Calculated properties

Within r2SCAN, vanthoffite (Na₆Mg(SO₄)₄) is found to have an upper limit of the phonon spectrum of 1228 cm^-1, a maximum ωLO(Γ) of 1228 cm^-1, a centroid of the phonon DOS of 453 cm^-1, a ΘD from the first moment of the phonon DOS of 870 K, a largest gap in the vibrational density of states (VDOS) of 346 cm^-1 and a zero-point vibrational energy (ZPVE) of 84.3 meV per atom.
Within r2SCAN, SrCu₂Sb₂ in P4/nmm, tetragonal is found to have an upper limit of the phonon spectrum of 194 cm^-1, a centroid of the phonon DOS of 111 cm^-1, a ΘD from the first moment of the phonon DOS of 213 K, a largest gap in the vibrational density of states (VDOS) of 27 cm^-1, a zero-point vibrational energy (ZPVE) of 20.6 meV per atom and a specific heat at constant volume at 298 K of 0.265 kJ/(kg K). Experiment gives it a Debye temperature of 234 K (CaBe2Ge2-type tetragonal, single crystal, calorimetric, low-temperature heat capacity).